## SnGeSi4 in P3m1, trigonal
HSE06 results
calculated Eg (direct): 0.859 eV
harmonic average of the effective mass of holes over crystal directions: 0.178 m_e

## KLi2Sb in Pmmn
PBEsol+D3 results
calculated Eg (direct): 1.018 eV

## Sn3STe2 in Cm, monoclinic
HSE06 results
calculated Eg (direct): 0.441 eV

## Li2TlPO4 in I-42m, tetragonal
HISS+SOC results
calculated Eg (direct): 4.809 eV
harmonic average of the effective mass of holes over crystal directions: 0.888 m_e
elastic stiffness c11: 95.88 GPa
elastic stiffness c12: 77.25 GPa
elastic stiffness c13: 41.66 GPa
elastic stiffness c33: 96.35 GPa

## CuBiW2O8 in P1, triclinic
rVV10 results
calculated Eg (direct): 1.374 eV
measured: smallest direct gap = 1.91 eV (powder, UV-visible absorption)

## RbTl2InBr4 in P2/m
PBEsol results
calculated Eg (direct): 1.719 eV

## MgLa2O4 in Cmce, orthorhombic
mBJ results
calculated Eg (direct): 4.284 eV

## RbAuSeO2 in C2/c, monoclinic
r2SCAN results
remark: doubtful: two programs disagree under PBEsol
calculated Eg (direct): 1.694 eV

## CaZrN2 in R-3m, rhombohedral, at 3 GPa
HSE06 results
calculated Eg (direct): 2.122 eV

## orthorhombic YAlO3, -2.4% biaxial strain in the (001) plane
HSE06 results
calculated Eg (direct): 7.068 eV

## Ruddlesden–Popper Sr4Ti3O10, -0.5% biaxial strain in the (001) plane
LC-ωPBE+SOC results
calculated Eg (direct): 8.860 eV

## HgCd2STe2 in Cm, monoclinic
HSE06 results
calculated Eg (direct): 0.904 eV

## KSrBiI6 in P312, trigonal
DD-PBE0 results
calculated Eg (direct): 4.500 eV

## NaAgYInI6 in R3
rev-vdW-DF2 results
calculated Eg (direct): 2.454 eV

## Y2O2BrI in P4mm, tetragonal
r2SCAN+D3(BJ) results
calculated Eg (direct): 4.262 eV

## Y2S2Se in Immm, orthorhombic
PBEsol results
calculated Eg (direct): 2.106 eV